DFT results

LAK run on orthorhombic InB3AsBi3 [No. 38] (remark: doubtful: it includes the strain energy of another functional's geometry) finished: formation energy = 0.65 eV per atom
WC run on tetragonal SrAg2S2 [No. 139] finished: calculated band gap = 0.54 eV
SOGGA run on hexagonal Zn3Ru [No. 194] finished: formation energy = -0.10 eV per atom
BLYP run on monoclinic lead(II) zirconate (PbZrO3) [No. 11] finished: volume = 15.4 Å³ per atom [lab value: PbZrO3 (Pbam): volume 14.27 Å³/atom (100 K, diffraction)]
PET-OMat-S (machine-learned potential) run on MAX-phase Mo2GaC, [1-100] axis strained uniaxially by +1% finished: energy relative to the unstrained cell = 0.761 meV/atom, uniaxial stress, positive in tension = 1.876 GPa
PBEsol run on orthorhombic Hg3ZnSe2Te2 [No. 38] finished: shear modulus (Hill average) = 15.39 GPa, Young's modulus (Hill average) = 41.71 GPa, Poisson's ratio (Hill average) = 0.355, longitudinal speed of sound in a polycrystal = 3.020 km/s, transverse speed of sound in a polycrystal = 1.432 km/s, elastic Debye temperature = 154.6 K
vdW-DF2 run on monoclinic Bi8Te9S3 [No. 6] finished: mean electron effective mass = 0.25 electron masses
HSE12 run on Mg2PtO4 [Imma] finished: calculated band gap = 3.44 eV
r2SCAN run on tetragonal SrPdGe3 [No. 107] finished: volume = 20.7 Å³ per atom
PET-MAD-S 1.6 (machine-learned potential) run on orthorhombic GeSi9C2 [No. 25] finished: formation energy = 0.19 eV per atom
MACE-MPA-0 (machine-learned potential) run on tetragonal TiTa5Pt2 [No. 115] finished: bulk modulus = 267 GPa
r2SCAN run on orthorhombic B4PAsSb2 [No. 38], under biaxial strain of +0.75% in the (010) plane finished: calculated band gap = 0.80 eV